crystal & space group & system & theory & remark & result & experimental value \\
\hline
Hg4CdSeTe4 & R3m & - & GAM & - & volume 38.0 Å³/atom & - \\
Ca₂CuO₃ (dicalcium cuprate) & Immm, No. 71 & lattice parameters set to Sr₂CuO₃ values & SCAN & - & theoretical band gap 0.00 eV & unstrained Ca2CuO3 (Immm): band gap 1.7 eV (electron spectroscopy) \\
Ta₂WB₆ & R3̄m, No. 166 & - & DFT-HSE06 & - & elastic constant C33 428.7 GPa; elastic constant C44 198.7 GPa; Poisson's ratio (Hill average) 0.238; longitudinal speed of sound in a polycrystal 6.831 km/s; transverse speed of sound in a polycrystal 4.007 km/s; elastic Debye temperature 636.5 K & - \\
Zr₃TiS₈ & R3̄m, No. 166 & - & DFT (LDA) & - & formation energy -1.60 eV/atom & - \\
alpha-NaFeO2-type SrHfN2 & R-3m & - & DFT-r2SCAN & - & elastic constant C33 372.9 GPa; elastic constant C44 112.0 GPa; Poisson's ratio (Hill average) 0.206; longitudinal speed of sound in a polycrystal 6.264 km/s; transverse speed of sound in a polycrystal 3.811 km/s; elastic Debye temperature 517.4 K & - \\
KRbTe & F4̄3m, No. 216 & - & DFT-HSE06 & - & theoretical smallest direct gap 2.894 eV & - \\
Cd₃ZnSeTe₃ & R3m, No. 160 & - & DFT-HSE06 & - & lattice constant a 4.489 Å; lattice constant c 44.11 Å; density 5.593 g/cm³; mean distance to the nearest neighbour 2.697 Å & - \\
MgLaNi₂Bi₂ & P3̄m1, No. 164 & - & SevenNet-0 (machine-learned potential) & doubtful: it relaxed to a cell whose proportions differ from the given one's by over 8% & formation energy -0.40 eV/atom & - \\
zinc-blende SiGe & F-43m & +0.75% uniaxial strain along [110] & DFT-PBEsol & - & energy relative to the unstrained cell 0.501 meV/atom; uniaxial stress, positive in tension 1.069 GPa & - \\
K₂PdS₂ & Immm, No. 71 & - & LAK & - & theoretical smallest direct gap 2.076 eV & - \\
NbPd & Pmma & - & DFT-HSE06 & - & volume 16.0 Å³/atom & - \\
CdIr₂Sn₂ & P3̄m1, No. 164 & (0001) in-plane biaxial strain of +3% & DFT-PBEsol & - & volume 19.8 Å³/atom & - \\